Computed values

crystal  space group  system  observed  functional  theoretical band gap [eV]
cubic WO$_{3}$  -  -  WO3 (phase not stated): band gap 2.8 eV (orthorhombic)  PBE  0.62
YScN2  P4/nmm  (100) surface, 6.7 Å film  -  PBE  1.03
TaMo  Cmmm  (100)-oriented surface, film thickness 8.0 Å  -  PBE  0.00
InGaSSe  P3m1  -  -  HSE06@PBE  1.38
HfSnSe$_{4}$  C2/m  free-standing 2D crystal, 2 monolayers  -  optB86b-vdW  0.00
SrAl$_{2}$Si$_{2}$  P$\bar{3}$m1  -  -  PBE+D4  0.00
wulfenite (PbMoO$_{4}$)  -  -  -  HSE06@PBE  3.98
NaBiS2  R-3m  (11-20) surface, 8.1 Å film  NaBiS2 (alloy, Fm-3m): band gap 1.4 eV (nanostructure, optical absorption)  HSE06@PBE  2.54
ordered Mg$_{0.5}$Zn$_{0.5}$O  R3m  (11$\bar{2}$0)-oriented surface, film thickness 8.2 Å  Mg0.5Zn0.5O (alloy): band gap 4.5 eV (film)  HSE06@PBE  3.58
HfSn$_{2}$S$_{5}$Se  Cm  -  -  rev-vdW-DF2  0.34
SnSe  -  free-standing 2D crystal  -  PBEsol  0.71
ordered Mg$_{0.5}$Zn$_{0.5}$F$_{2}$  Cmmm  (100)-oriented surface, film thickness 12.9 Å  -  LDA  4.47
KO$_{3}$Br  R3m  (11$\bar{2}$0)-oriented surface, film thickness 8.9 Å  -  r2SCAN  4.73
rutile TiO$_{2}$  -  (001)-oriented surface, film thickness 7.4 Å  bulk TiO2 (rutile, P42/mnm): band gap 3.05 eV (crystalline)  WC  1.41
ordered Sn$_{0.25}$Si$_{0.75}$  C2/m  -  -  AM05  0.17
BaSnS$_{2}$  P2$_{1}$/c  -  band gap 2.4 eV (monoclinic)  AM05  1.65